Simulation summary

trigonal Zn$_{3}$In$_{3}$Si$_{2}$TaO$_{14}$ in P321 / MACE-MPA-0 (machine-learned potential) / lowest optical phonon at the zone centre (negative if imaginary) -85.37 cm⁻¹
HfRu2Cu in P4/mmm, at 12 GPa / PBEsol / volume 13.6 Å³/atom
trigonal Co$_{5}$Pd$_{4}$Ni in P3m1, uniaxial strain ∥ [1$\bar{1}$00]: +2% / PBEsol / mean transverse strain -0.582 %
r-boron nitride in R3m, [1$\bar{1}$00]–[11$\bar{2}$0] shear strain: +3% / rVV10 / calculated band gap 3.93 eV; vs experiment: unstrained BN (3-layer polytype, R3m): optical gap 5.95 eV (8 K, micro-photoluminescence)
monoclinic ordered In$_{1.5}$Al$_{0.5}$NSb in Cm / optB88-vdW / density of states within about 0.2 eV of the Fermi level 0.360 states/eV per atom
hexagonal Mg$_{7}$Sn in P$\bar{6}$m2 / LDA (remark: doubtful) / density of states within about 0.2 eV of the Fermi level 0.444 states/eV per atom
Nb3GeO6 in P6322, -0.8% biaxial strain in the (0001) plane / optPBE-vdW / density of states within about 0.4 eV of the Fermi level 0.446 states/eV per atom / energy relative to the unstrained cell 2.389 meV/atom / mean in-plane stress, positive in tension -3.417 GPa
monoclinic ZnN$_{4}$H$_{8}$Cl$_{2}$ in C2/m / SOGGA11 (remark: doubtful: it relaxed to a cell whose proportions differ from the given one's by over 8%) / onset of strong absorption (10 per μm) 5.147 eV / reflectance at 589 nm 5.201 % / refractive index at 589 nm 1.591 / extinction coefficient at 589 nm 0.000 / refractive index at 193 nm 1.894 / extinction coefficient at 193 nm 0.361
monoclinic SbB$_{3}$P$_{3}$As in Cm / HLE17 / density of states within about 0.2 eV of the Fermi level 0.153 states/eV per atom
orthorhombic CBrN in Imm2 / LDA / hole mass (harmonic mean over directions) 1.212 m_e
orthorhombic ordered Hf$_{2.5}$Zr$_{0.5}$CP in Amm2, ε$_{biax}$ = +3% in the (100) plane / HSE06 / calculated band gap 0.00 eV
NaLaTi2O6 in P4/mmm, -0.8% uniaxial strain along [110] / MACE-MPA-0 (machine-learned potential) / volume 11.9 Å³/atom
monoclinic Cr$_{2}$NbVO$_{8}$ in P2/m / PBEsol / formation energy -2.34 eV/atom
monoclinic KLiZn$_{3}$O$_{4}$ in Cm / SG4 / hole mass (harmonic mean over directions) 1.013 m_e
orthorhombic In$_{2}$Al$_{2}$NAs$_{3}$ in Amm2 / r2SCAN / volume 21.8 Å³/atom
trigonal FeCoSi in P3m1, ε$_{biax}$ = -1% in the (11$\bar{2}$0) plane / MGGAC / calculated band gap 0.00 eV
ZrSn3TeS7 in Pm / HSE06+D3(BJ) (remark: doubtful: it includes the strain energy of another functional's geometry) / formation energy -0.79 eV/atom
tetragonal Ti$_{2}$Zr$_{2}$O in P4/mmm / SevenNet-0 (machine-learned potential) (remark: without LO-TO splitting) / highest zone-center phonon frequency 469 cm-1
orthorhombic Ag$_{2}$AsOF$_{5}$ in Imm2 / LAK / mean electron effective mass 0.53 m_e
tetragonal MnRh$_{2}$Pb$_{4}$ in P4/mmm / PBEsol (remark: not the ground state) / density of states within about 0.4 eV of the Fermi level 0.696 states/eV per atom / highest zone-centre vibration of the computed cell 153.2 cm⁻¹ / largest spin moment on one atom 3.783 μB
tetragonal MoIr$_{3}$Pt$_{4}$ in I4/mmm, keeping the MoCo$_{3}$Pt$_{4}$ lattice / PBEsol / reflectance at 589 nm 74.25 % / refractive index at 589 nm 3.090 / extinction coefficient at 589 nm 5.591 / refractive index at 193 nm 1.117 / extinction coefficient at 193 nm 2.112
orthorhombic In$_{2}$GaS in Cmcm, ε$_{biax}$ = -2% in the (010) plane / r²SCAN+SOC / density of states within about 0.2 eV of the Fermi level 0.325 states/eV per atom
Co2Pt7 in P-31m / HSE06 / net magnetic moment 0.81 μB/atom
orthorhombic Mn$_{2}$CoAl$_{2}$B$_{2}$ in Cmmm / PBEsol / density of states within about 0.2 eV of the Fermi level 0.486 states/eV per atom / spin polarisation near the Fermi level 23.79 % / largest spin moment on one atom 0.335 μB